{"formula": "YVFe4", "sg": "F-43m", "xc": "DFT-r2SCAN", "remark": "metallic, and in good metals electrons carry most of the heat", "bulk over shear modulus": 2.01, "longitudinal sound speed [km/s]": 5.37, "transverse sound speed [km/s]": 2.94, "mean sound speed [km/s]": 3.27, "Debye temperature [K]": 397, "minimum lattice thermal conductivity [W/(m K)]": 1.0}
{"formula": "FeSn2V3(PO4)6", "sg": "P1", "xc": "r²SCAN+U", "bulk over shear modulus": 1.06, "longitudinal sound speed [km/s]": 5.48, "transverse sound speed [km/s]": 3.54, "mean sound speed [km/s]": 3.89, "Debye temperature [K]": 494, "minimum lattice thermal conductivity [W/(m K)]": 1.3}
{"formula": "Sr3Zn2In", "sg": "P4/mmm", "xc": "DFT-r2SCAN", "remark": "metallic, and in good metals electrons carry most of the heat", "bulk over shear modulus": 1.52, "longitudinal sound speed [km/s]": 3.45, "transverse sound speed [km/s]": 2.04, "mean sound speed [km/s]": 2.26, "Debye temperature [K]": 215, "minimum lattice thermal conductivity [W/(m K)]": 0.43}
{"formula": "PdPt3Sb8", "sg": "R-3", "xc": "DFT-r2SCAN", "remark": "metallic, and in good metals electrons carry most of the heat", "bulk over shear modulus": 1.85, "longitudinal sound speed [km/s]": 4.37, "transverse sound speed [km/s]": 2.45, "mean sound speed [km/s]": 2.72, "Debye temperature [K]": 285, "minimum lattice thermal conductivity [W/(m K)]": 0.64}
{"formula": "Hf2TiRh", "sg": "P4/mmm", "xc": "DFT-r2SCAN", "remark": "metallic, and in good metals electrons carry most of the heat", "bulk over shear modulus": 2.28, "longitudinal sound speed [km/s]": 4.45, "transverse sound speed [km/s]": 2.34, "mean sound speed [km/s]": 2.62, "Debye temperature [K]": 295, "minimum lattice thermal conductivity [W/(m K)]": 0.73}
{"formula": "ZnAl2S4", "sg": "P-42m", "xc": "DFT-r2SCAN", "bulk over shear modulus": 1.73, "longitudinal sound speed [km/s]": 6.07, "transverse sound speed [km/s]": 3.47, "mean sound speed [km/s]": 3.85, "Debye temperature [K]": 419, "minimum lattice thermal conductivity [W/(m K)]": 0.96}
{"formula": "NiZn6", "sg": "Cmcm", "xc": "DFT-r2SCAN", "remark": "metallic, and in good metals electrons carry most of the heat", "bulk over shear modulus": 2.30, "longitudinal sound speed [km/s]": 4.53, "transverse sound speed [km/s]": 2.38, "mean sound speed [km/s]": 2.66, "Debye temperature [K]": 330, "minimum lattice thermal conductivity [W/(m K)]": 0.90}
{"formula": "ScHf2TiP4", "sg": "P2/m", "xc": "DFT-r2SCAN", "remark": "metallic, and in good metals electrons carry most of the heat", "bulk over shear modulus": 1.44, "longitudinal sound speed [km/s]": 5.89, "transverse sound speed [km/s]": 3.54, "mean sound speed [km/s]": 3.91, "Debye temperature [K]": 449, "minimum lattice thermal conductivity [W/(m K)]": 1.1}
{"formula": "Cu(NO3)2", "sg": "P-1", "xc": "r²SCAN+rVV10", "bulk over shear modulus": 1.79, "longitudinal sound speed [km/s]": 4.44, "transverse sound speed [km/s]": 2.51, "mean sound speed [km/s]": 2.80, "Debye temperature [K]": 381, "minimum lattice thermal conductivity [W/(m K)]": 1.1}
{"formula": "Y6As5Se", "sg": "C2/m", "xc": "DFT-r2SCAN", "remark": "metallic, and in good metals electrons carry most of the heat", "bulk over shear modulus": 1.43, "longitudinal sound speed [km/s]": 5.36, "transverse sound speed [km/s]": 3.22, "mean sound speed [km/s]": 3.57, "Debye temperature [K]": 365, "minimum lattice thermal conductivity [W/(m K)]": 0.78}
{"formula": "MnAu3Zn", "sg": "P2_1/m", "xc": "DFT-r2SCAN", "remark": "metallic, and in good metals electrons carry most of the heat", "bulk over shear modulus": 4.77, "longitudinal sound speed [km/s]": 3.40, "transverse sound speed [km/s]": 1.38, "mean sound speed [km/s]": 1.56, "Debye temperature [K]": 183, "minimum lattice thermal conductivity [W/(m K)]": 0.53}
{"formula": "Ta10Al6B", "sg": "P-31m", "xc": "DFT-r2SCAN", "remark": "metallic, and in good metals electrons carry most of the heat", "bulk over shear modulus": 1.83, "longitudinal sound speed [km/s]": 5.26, "transverse sound speed [km/s]": 2.95, "mean sound speed [km/s]": 3.29, "Debye temperature [K]": 386, "minimum lattice thermal conductivity [W/(m K)]": 0.97}
{"formula": "Zn2Fe3CrO8", "sg": "R-3m", "xc": "r²SCAN+U", "bulk over shear modulus": 2.48, "longitudinal sound speed [km/s]": 7.36, "transverse sound speed [km/s]": 3.77, "mean sound speed [km/s]": 4.22, "Debye temperature [K]": 571, "minimum lattice thermal conductivity [W/(m K)]": 1.7}
{"formula": "Ni2FeO2(BO3)", "sg": "Pbam", "xc": "r²SCAN+U", "bulk over shear modulus": 2.30, "longitudinal sound speed [km/s]": 7.65, "transverse sound speed [km/s]": 4.01, "mean sound speed [km/s]": 4.49, "Debye temperature [K]": 632, "minimum lattice thermal conductivity [W/(m K)]": 2.0}
{"formula": "Sr2As", "sg": "I4/mmm", "xc": "r²SCAN+rVV10", "remark": "metallic, and in good metals electrons carry most of the heat", "bulk over shear modulus": 1.36, "longitudinal sound speed [km/s]": 4.02, "transverse sound speed [km/s]": 2.45, "mean sound speed [km/s]": 2.71, "Debye temperature [K]": 253, "minimum lattice thermal conductivity [W/(m K)]": 0.49}
{"formula": "Mn9Au31", "sg": "P4/m", "xc": "DFT-r2SCAN", "remark": "metallic, and in good metals electrons carry most of the heat", "bulk over shear modulus": 4.12, "longitudinal sound speed [km/s]": 3.41, "transverse sound speed [km/s]": 1.46, "mean sound speed [km/s]": 1.65, "Debye temperature [K]": 191, "minimum lattice thermal conductivity [W/(m K)]": 0.53}
{"formula": "C6H6CuN2O4", "sg": "C2/c", "xc": "r²SCAN+rVV10", "bulk over shear modulus": 2.31, "longitudinal sound speed [km/s]": 4.84, "transverse sound speed [km/s]": 2.53, "mean sound speed [km/s]": 2.84, "Debye temperature [K]": 399, "minimum lattice thermal conductivity [W/(m K)]": 1.2}
{"formula": "Ba2CaAg2S4", "sg": "C2/m", "xc": "r²SCAN+rVV10", "bulk over shear modulus": 1.98, "longitudinal sound speed [km/s]": 4.35, "transverse sound speed [km/s]": 2.39, "mean sound speed [km/s]": 2.67, "Debye temperature [K]": 274, "minimum lattice thermal conductivity [W/(m K)]": 0.61}
{"formula": "SrInSn4", "sg": "Immm", "xc": "DFT-r2SCAN", "remark": "metallic, and in good metals electrons carry most of the heat", "bulk over shear modulus": 1.90, "longitudinal sound speed [km/s]": 3.25, "transverse sound speed [km/s]": 1.81, "mean sound speed [km/s]": 2.01, "Debye temperature [K]": 194, "minimum lattice thermal conductivity [W/(m K)]": 0.40}
{"formula": "SrFe4O8", "sg": "P-1", "xc": "r²SCAN+U", "bulk over shear modulus": 1.94, "longitudinal sound speed [km/s]": 6.01, "transverse sound speed [km/s]": 3.33, "mean sound speed [km/s]": 3.70, "Debye temperature [K]": 459, "minimum lattice thermal conductivity [W/(m K)]": 1.2}
{"formula": "Mg3Pd4Ga2", "sg": "P-3m1", "xc": "DFT-r2SCAN", "remark": "metallic, and in good metals electrons carry most of the heat", "bulk over shear modulus": 4.29, "longitudinal sound speed [km/s]": 4.40, "transverse sound speed [km/s]": 1.86, "mean sound speed [km/s]": 2.10, "Debye temperature [K]": 251, "minimum lattice thermal conductivity [W/(m K)]": 0.73}
{"formula": "Ba2YO4", "sg": "I4/mmm", "xc": "DFT-r2SCAN", "bulk over shear modulus": 2.16, "longitudinal sound speed [km/s]": 5.12, "transverse sound speed [km/s]": 2.74, "mean sound speed [km/s]": 3.06, "Debye temperature [K]": 345, "minimum lattice thermal conductivity [W/(m K)]": 0.85}
{"formula": "Ag4Zn2Al5", "sg": "C2/m", "xc": "DFT-r2SCAN", "remark": "metallic, and in good metals electrons carry most of the heat", "bulk over shear modulus": 2.10, "longitudinal sound speed [km/s]": 4.91, "transverse sound speed [km/s]": 2.65, "mean sound speed [km/s]": 2.96, "Debye temperature [K]": 346, "minimum lattice thermal conductivity [W/(m K)]": 0.88}
{"formula": "CaZr4N6", "sg": "Cmcm", "xc": "DFT-r2SCAN", "bulk over shear modulus": 1.78, "longitudinal sound speed [km/s]": 7.58, "transverse sound speed [km/s]": 4.30, "mean sound speed [km/s]": 4.78, "Debye temperature [K]": 604, "minimum lattice thermal conductivity [W/(m K)]": 1.6}
{"formula": "SrCuSb", "sg": "P63/mmc", "xc": "r²SCAN+rVV10", "bulk over shear modulus": 1.40, "longitudinal sound speed [km/s]": 4.30, "transverse sound speed [km/s]": 2.60, "mean sound speed [km/s]": 2.88, "Debye temperature [K]": 290, "minimum lattice thermal conductivity [W/(m K)]": 0.61, "experiment": "longitudinal speed of sound = 4.237 km/s (polycrystal, 295 K, ultrasonic pulse), transverse speed of sound = 2.5 km/s (polycrystal, 295 K, ultrasonic pulse), mean speed of sound = 2.8 km/s (polycrystal, 99% dense, 295 K, sing-around ultrasonics), Debye temperature = 279 K (polycrystal, from elastic constants, from room-temperature ultrasonic sound velocities)"}
{"formula": "SrAu(SeO3)2", "sg": "C2/c", "xc": "DFT-r2SCAN", "bulk over shear modulus": 2.99, "longitudinal sound speed [km/s]": 3.54, "transverse sound speed [km/s]": 1.70, "mean sound speed [km/s]": 1.91, "Debye temperature [K]": 223, "minimum lattice thermal conductivity [W/(m K)]": 0.59}
{"formula": "PdTeO4", "sg": "Pbcn", "xc": "DFT-r2SCAN", "bulk over shear modulus": 2.26, "longitudinal sound speed [km/s]": 6.17, "transverse sound speed [km/s]": 3.26, "mean sound speed [km/s]": 3.64, "Debye temperature [K]": 473, "minimum lattice thermal conductivity [W/(m K)]": 1.3}
{"formula": "CaTe2", "sg": "I4/mcm", "xc": "r²SCAN+rVV10", "bulk over shear modulus": 1.66, "longitudinal sound speed [km/s]": 3.74, "transverse sound speed [km/s]": 2.16, "mean sound speed [km/s]": 2.40, "Debye temperature [K]": 228, "minimum lattice thermal conductivity [W/(m K)]": 0.46}
{"formula": "Al2Se3", "sg": "Cc", "xc": "DFT-r2SCAN", "bulk over shear modulus": 1.44, "longitudinal sound speed [km/s]": 4.08, "transverse sound speed [km/s]": 2.45, "mean sound speed [km/s]": 2.71, "Debye temperature [K]": 274, "minimum lattice thermal conductivity [W/(m K)]": 0.58}
{"formula": "NaH3Se2O6", "sg": "P2_1/c", "xc": "DFT-r2SCAN", "bulk over shear modulus": 1.88, "longitudinal sound speed [km/s]": 3.30, "transverse sound speed [km/s]": 1.84, "mean sound speed [km/s]": 2.05, "Debye temperature [K]": 267, "minimum lattice thermal conductivity [W/(m K)]": 0.74}
{"formula": "YAu2Ga", "sg": "P6_3/mmc", "xc": "DFT-r2SCAN", "remark": "metallic, and in good metals electrons carry most of the heat", "bulk over shear modulus": 2.83, "longitudinal sound speed [km/s]": 3.75, "transverse sound speed [km/s]": 1.84, "mean sound speed [km/s]": 2.06, "Debye temperature [K]": 226, "minimum lattice thermal conductivity [W/(m K)]": 0.56}
{"formula": "La2Rh4Sn3As", "sg": "P-4m2", "xc": "DFT-r2SCAN", "remark": "metallic, and in good metals electrons carry most of the heat", "bulk over shear modulus": 3.49, "longitudinal sound speed [km/s]": 4.39, "transverse sound speed [km/s]": 2.00, "mean sound speed [km/s]": 2.25, "Debye temperature [K]": 242, "minimum lattice thermal conductivity [W/(m K)]": 0.61}